Computed values

Sr2CaMgO4 (#65) / PBEsol / calculated electronic band gap 3.11 eV
LaCdZnAl2 (#119) / SOGGA / calculated electronic band gap 0.00 eV
TaNiCuAl (#216) / LDA / calculated electronic band gap 0.00 eV
SrAl2O4 (Fd-3m) / BLYP / calculated electronic band gap 3.54 eV [expt.: SrAl2O4 (P21): optical gap = 6.5 eV (onset of fundamental absorption in VUV spectra)]
SrLiAs (P-6m2) / evGW0@r2SCAN / calculated electronic band gap 1.48 eV
RbAu (#187) / DD-r2SCANH / calculated electronic band gap 3.21 eV
Ta3In (#123), biaxially strained by -1.2% in the (100) plane / HISS+SOC / calculated electronic band gap 0.00 eV
orthorhombic SiS2 (Ibam), -0.75% uniaxial strain along [010] / mTASK / calculated electronic band gap 4.57 eV
Si3C2Ge (#44) / HSEsol+SOC / calculated electronic band gap 0.00 eV
GaAl2N2As (#4) / PBEsol / calculated electronic band gap 2.12 eV
Mg3Zn3S2Te4 (P3m1), on the lattice of Cd3Zn3S2Te4 / HSE06 / calculated electronic band gap 1.41 eV
SrMg2H6 (#123) / DD-r2SCANH / calculated electronic band gap 5.02 eV